DFT results

Formula & Space group & System & experiment & Method & Remark & Result \\
\hline
D024 ThPd$_3$ & - & - & - & rSCAN & - & density of states within about 0.4 eV of the Fermi energy 0.211 states/eV per atom \\
Nb$_2$CN & P-3m1 & (10-10)-oriented surface, 5.2 Å thick & - & GGA-PBEsol & - & density of states within about 0.2 eV of the Fermi energy 0.427 states/eV per atom \\
ordered Bi2S0.5Se0.5Te2 & C2/m, #12 & two-dimensional structure, 2 ML & - & r²SCAN+rVV10 & - & IP 5.29 eV \\
Hf$_3$SnSe$_8$ & P-3m1 & atomically thin sheet, 2 monolayers & - & PBE+D3(BJ) & - & density of states within about 0.2 eV of the Fermi energy 0.130 states/eV per atom \\
B8 MgTe & - & (10-10)-oriented surface, 7.2 Å thick & - & GGA-PBEsol & - & surface energy σ 0.47 J/m^2 \\
Cd$_2$SnO$_4$ & - & (010)-oriented slab, around 10 angstroms thick, outermost cadmium swapped out for germanium & - & GGA-PBEsol & doubtful & shortest interatomic distance between a substituted site and the remainder of the film 1.998 Å \\
rhombohedral CsGeBr3 & R3m & Sb substituting for Ge, 1 in 7 & - & LDA & doubtful: it includes the strain energy of another functional's geometry & substitution energy 1.17 eV \\
BaSrZrTiO$_6$ & F-43m & - & - & LDA & doubtful: the cell and its end members may not have kept one structure & alloy formation enthalpy from the Fm-3m parent compounds Ba$_2$ZrTiO$_6$ and Sr$_2$ZrTiO$_6$ 4.879 meV atom⁻¹ \\
K4ZnP2 & R-3m & - & volume 34.53 Å³/atom (diffraction) & r²SCAN & - & cell volume per atom 34.1 Å³ per atom \\
WGeSi & C2/m & indium substituting for germanium, sublattice concentration 1/12 & - & GGA-PBE & doubtful: it includes the strain energy of another functional's geometry & substitution energy 1.24 eV \\
SiGe$_5$N$_8$ & Pm & neutral nitrogen-site vacancy (site 4 of 8), pure-element reservoirs, 28-atom supercell & - & PBE+D3(BJ) & doubtful: it includes the strain energy of another functional's geometry & defect formation energy 2.63 eV \\
Cd$_2$SSe & R-3m & - & - & GGA-PBEsol & - & density of states within about 0.4 eV of the Fermi energy 0.291 states/eV per atom \\
AlBN$_2$ & P3m1 & (11-20)-oriented surface, 8.6 Å thick & - & GGA-PBE & - & EA 2.43 eV \\
Ge3SSeTe & P3m1, #156 & (11-20)-oriented surface, slab thickness = 4.0 Å & - & GGA-PBEsol & - & IP 4.90 eV \\
LaYTa$_2$O$_8$ & C2 & neutral copper interstitial, 24 atoms/cell & - & GGA-PBEsol & - & net magnetic moment of the simulation cell (spin only) 0.998 μ_B; largest on-site spin moment 0.058 μ_B \\
MgGeN$_2$ & P3m1 & (11-20)-oriented surface, 9.6 Å thick & - & MS2 & - & EA 3.94 eV \\